Compound, Symmetry, Functional, Calculated band gap [eV], experiment
Ga₂K₂As₂O₇, P-31c, HSE, 5.35, -
GaPdRhTi, F-43m, r²SCAN, 0.00, -
LaAu5, P6/mmm, r²SCAN, 0.00, -
Ga(H2PO2)3, R-3, HSE, 7.05, -
SnCaSiS₄, P2₁, r²SCAN+rVV10, 2.08, -
HgBaSbH, P3m1, HSE, 0.53, -
Au₃RbS₂, P-3m1, evGW0, 2.77, -
PbCa₂O₄, Pbam, HSE, 2.87, "band gap 2.94 eV (orthorhombic, powder)"
Cd₂Li₂AsI₃, P-4m2, HSE, 2.07, -
Cd₂Pd₃Se₂, R-3m, r²SCAN+rVV10, 0.00, -
BiTeI, Pnma, r²SCAN+rVV10, 1.28, "BiTeI (P3m1): optical gap 0.45 eV (295 K, indirect edge, includes participating phonon energy, absorption edge)"
Pt₂SeS₃, R-3m, HSE06 with spin-orbit coupling, 1.44, -
Li2WO4, R-3, HSE, 6.77, "optical gap 4.1 eV (direct allowed Tauc fit, UV-Vis Kubelka-Munk Tauc plot)"
TiHgO₃, R-3c, HSE, 2.82, -
Tl₂Pd₆B, Fm-3m, GGA-PBEsol, 0.00, -
ZrO₂, P-42₁m, HSE, 4.89, ZrO2 (phase not stated): band gap 5.8 eV (gate oxide)
Hf₂PtSe₄S₂, P3m1, r²SCAN+D4, 0.74, -
RbCdCO₃F, P-6m2, DD-r²SCANH with spin-orbit coupling, 5.92, "optical gap 5.05 eV (powder, diffuse reflectance)"
LiTcO4, Fd-3m, HSE, 4.67, -
Sn₃Na₄F₁₀, C2/c, HSE, 4.22, -
NbS₂ICl, P-1, HSE, 2.27, -
BaSrTiO4, I4mm, HSE, 3.47, -
Al₅GaIn₂As₈, P-42m, HSE, 1.98, -
Ba2BiI, R-3m, HSE, 1.36, -